First-principles data

- cubic Rb2NiCl6 (space group #225): DD-r²SCANH with spin-orbit coupling calculated band gap 2.64 eV
- orthorhombic CsEuCl3 (space group #62): PBE calculated band gap 0.88 eV; vs observed: CsEuCl3 (P4/mbm): optical gap = 2.91 eV (powder, diffuse reflectance)
- orthorhombic CsYZnS3 (space group #63): r²SCAN calculated band gap 3.10 eV
- K2PtAs2 (space group Cmmm): r²SCAN+rVV10 calculated band gap 0.00 eV
- tetragonal Ac4O5Te (space group #119): HSE06 calculated band gap 1.89 eV
- tetragonal CuMn2O4 (space group #91): r²SCAN calculated band gap 0.25 eV
- monoclinic ZnB2O4 (space group #7): PBE calculated band gap 4.44 eV
- orthorhombic TlIrTeCl2 (space group #62): HSE06 calculated band gap 2.23 eV